Formula, Space group, Case, Theory, Remark, Result, experiment
trigonal ScCu2InO4, P-3m1, +1% (0001) biaxial strain, MACE-MPA-0 (machine-learned potential), -, strain energy per atom 1.660 meV/atom; direction-averaged in-plane stress σip (positive for tension) 1.897 GPa, -
orthorhombic Zn5S3SeTe, C222, -, GGA-PBEsol, -, density 4.893 g/cm3; mean nearest-neighbour distance 2.380 Å; length of lattice vector a 5.565 Å; unit cell dimension b 27.63 Å; c 5.560 Å, -
Fe2CoNi, P2/m, -2% uniaxial strain along [010], EAM (force field), -, strain energy per atom 1.837 meV/atom; uniaxial stress (tension positive) -2.494 GPa, -
chalcopyrite copper indium diselenide, I-42d, -, GGA-PBEsol, -, mean atomic volume 24.1 A^3/atom, volume = 24.26 Å³/atom (diffraction)
monoclinic WGeSi2O8, C2/m, -, PET-OMat-S (machine-learned potential), -, mean atomic volume 9.5 A^3/atom, -
zinc-blende CdTe, F-43m, -, HSE, -, calculated band gap 1.45 eV, "band gap = 1.56 eV (zincblende, 300 K)"
orthorhombic TaWSi4, Cmmm, using the VWSi4 cell parameters, GGA-PBEsol, -, N(E) within ~0.2 eV of EF 0.226 states/eV per atom, -
tetragonal copper aluminum oxide (CuAlO2), I-42d, -, rigid-ion Morse (force field), -, Voigt–Reuss–Hill shear modulus 48.24 GPa; Young's modulus E in the Hill approximation 133.9 GPa; C11 218.2 GPa; C12 189.7 GPa; C13 187.0 GPa; C33 241.3 GPa, -
hexagonal LiBaAs, P-6m2, "under biaxial strain of +2.4% in the (0001) plane, other dimensions fixed", RPBE, without LO-TO splitting, maximum zone-center phonon frequency (no LO-TO splitting) 301 cm-1, -
tetragonal Zn4GeSiO8, I-4, -, LDA, -, mh* (harmonic average over directions) 3.522 mₑ, -
cubic strontium titanate, Pm-3m, +2% [001] uniaxial strain, r2SCAN+D3(BJ), -, mean atomic volume 11.9 A^3/atom, unstrained SrTiO3 (Pm-3m): volume = 11.85 Å³/atom (diffraction)
monoclinic YSc6InN8, C2/m, +1.5% (001) biaxial strain, GGA-PBEsol, -, calculated lowest direct band-gap energy E_dir 0.331 eV, -
hexagonal Ru2C3, P6_3/mmc, -, GGA-PBEsol, -, mean atomic volume 9.1 A^3/atom, -
monoclinic Fe2MnNi, P2/m, -, GGA-PBE, not the ground state, mean atomic volume 10.9 A^3/atom, -
hexagonal Pd2PtNiGe2, P-6m2, -, r²SCAN, -, N(E) within ~0.2 eV of EF 0.461 states/eV per atom, -
orthorhombic WMo3Se8, Imm2, -, r2SCAN+rVV10, -, calculated lowest direct band-gap energy E_dir 1.305 eV, -
orthorhombic In4As3Sb, Pmm2, -, GFN1-xTB (tight binding), -, mean atomic volume 29.6 A^3/atom, -
monoclinic strontium carbide, -, -, GGA-PBE, -, calculated lowest direct band-gap energy E_dir 2.612 eV, -
orthorhombic Sc5In3N8, Pmm2, "[010] axis strained by +2.4%, remaining dimensions unchanged", GGA-PBE, -, calculated band gap 0.96 eV, -
triclinic Zr2Br3Cl5, P1, -1% (001) biaxial strain, PET-MAD-S 1.6+D3(BJ) (machine-learned potential), -, mean atomic volume 29.0 A^3/atom, -
monoclinic Sb4SeTe5, Cm, at 1 GPa, rev-vdW-DF2, -, mean atomic volume 30.7 A^3/atom, -
PbNiCo2O4, P2/m, -, PET-MAD-S 1.6 (machine-learned potential), -, mean atomic volume 10.8 A^3/atom, -
hexagonal Sb2InP3, P-6m2, -, GGA-PBEsol, -, N(E) within ~0.2 eV of EF 0.372 states/eV per atom, -
cubic Mo4AlSe8, F-43m, -, MACE-MPA-0 (machine-learned potential), without LO-TO splitting, maximum zone-center phonon frequency (no LO-TO splitting) 316 cm-1, -